Al1 In1 O3 (R3c) by mBJ => theoretical energy band gap 4.3 eV
Zr2V2C3Si (Imm2), on the lattice of Zr2Ta2C3Si by hybrid DFT (HSE06) => theoretical energy band gap 0.0 eV
Cr2AlC (C2/m) by PBEsol+DMFT => theoretical energy band gap 0.0 eV; vs expt.: Cr2AlC (P63/mmc): band gap = 0 eV (a metal, no gap)
Cl4 O1 W1 (I4), (001) in-plane biaxial strain of +1% by hybrid DFT (HSE06) => theoretical energy band gap 2.6 eV
CaCu2Si2N (I4/mmm) by DFT (r2SCAN) => theoretical energy band gap 0.0 eV
CaWSeO3 (P1) by M08-HX => theoretical energy band gap 4.8 eV
RbBiO2 (C2/c) by hybrid DFT (HSE06) => theoretical energy band gap 3.0 eV
InAlSe2 (P-1), on the lattice of InAlS2 by hybrid DFT (HSE06) => theoretical energy band gap 0.0 eV
K1 P2 Rb1 Zn2 (P3̄m1) by M06-SX => theoretical energy band gap 1.4 eV
Cs2 Mg1 Pb1 Te4 (I4̄2m) by DFT-LDA => theoretical energy band gap 0.3 eV
F6 Pb1 Sr1 (R3̄) by hybrid DFT (HSE06) => theoretical energy band gap 5.0 eV
S1 Se3 Te1 Zn5 (Cm), +2% (001) biaxial strain, out-of-plane dimension fixed by GW (G₀W₀@HSE06) => theoretical energy band gap 2.4 eV